Formula  Symmetry  Case  Theory  Remark  Result  expt.
Al3GaInP5  Imm2, #44  -  DFT (PBEsol)  -  crystallographic density D_x 3.277 g/cm3; average nearest-neighbor distance 2.386 Å; cell parameter a 3.918 Å; length of lattice vector b 3.922 Å; c 27.73 Å; average of the 4 shortest interatomic distances from the P site 2.402 Å  -
FeBi2ScO6  R3, #146  (0001) plane strained biaxially by +0.75%  LAK  not the ground state  calculated E_gap 2.21 eV  -
beta-Si3N4  P63/m  +1.5% shear strain between [11-20] and [1-100]  GFN1-xTB (tight binding)  -  calculated smallest direct gap 5.191 eV  unstrained Si3N4 (cubic spinel, Fd-3m): band gap 4.8 eV (powder, soft X-ray absorption and emission spectroscopy)
Zn3SeTe2  C222, #21  -  DFT-LDA  doubtful: it includes the strain energy of another functional's geometry  E_f -0.31 eV/atom  -
Mo7Ti  P2/m, #10  shear strain of +5.4% between the [100] and [010] directions  PBE+D2  -  DOS near E_F (about ±0.2 eV) 0.566 states/eV per atom  -
TiS2  P-3m1  -  PBE+D3(BJ)  without LO-TO splitting  highest-frequency Γ mode without LO–TO splitting 384 cm⁻¹  -
NiCo2Si6  I4/mmm, #139  (001) plane strained biaxially by -2.4%  r2SCAN meta-GGA  -  volume 12.4 Å^3/atom  -
TaTiSi2  P-6m2, #187  uniaxial [001] strain of +2.4%  LDA (VWN)  -  DOS near E_F (about ±0.2 eV) 0.478 states/eV per atom; Fermi velocity averaged over the Fermi surface 5.791 10⁵ m/s  -
LiBiSn2O6  R3  at 2 GPa  DFT (PBE)  -  m_h* (harmonic average over directions) 1.619 m0  -
CaS3 (calcium trisulfide)  Pmm2, #25  -  DFT (PBEsol)  doubtful  DOS near E_F (about ±0.2 eV) 0.159 states/eV per atom  -
TaAs2 (tantalum diarsenide)  I4/mmm, #139  -  vdW-DF-C09  -  volume 16.8 Å^3/atom  -
CoMo3  Cmmm, #65  -  TPSS  -  DOS near E_F (about ±0.2 eV) 0.686 states/eV per atom; Fermi velocity averaged over the Fermi surface 4.450 10⁵ m/s  -